[hybrid DFT (HSE06)] trigonal LiTl₃Cr₂Cl₉ (P3̄m1, no. 164): calculated least direct gap = 0.57 eV, calculated band gap with spin-orbit coupling = 0.57 eV
[GW (G0W0 from r²SCAN)] rhombohedral Ba₄Nb₂TeO₁₂ (R3m, no. 160): calculated least direct gap = 5.00 eV, quasiparticle weight at valence top = 0.76, quasiparticle weight at conduction bottom = 0.79, calculated band gap with spin-orbit coupling = 4.96 eV, calculated least direct gap with spin-orbit coupling = 4.98 eV
[GW (G0W0 from r²SCAN)] α-cristobalite gallium phosphate: calculated least direct gap = 8.38 eV, quasiparticle weight at valence top = 0.81, quasiparticle weight at conduction bottom = 0.87, calculated band gap with spin-orbit coupling = 8.38 eV, calculated least direct gap with spin-orbit coupling = 8.38 eV; vs experiment: GaPO4 (P3121): band gap 7.1 eV
[hybrid DFT (HSE06)] orthorhombic Sr₂Pb₂CuFeO₆ (Pnc2, no. 30): calculated least direct gap = 2.75 eV, calculated band gap with spin-orbit coupling = 2.21 eV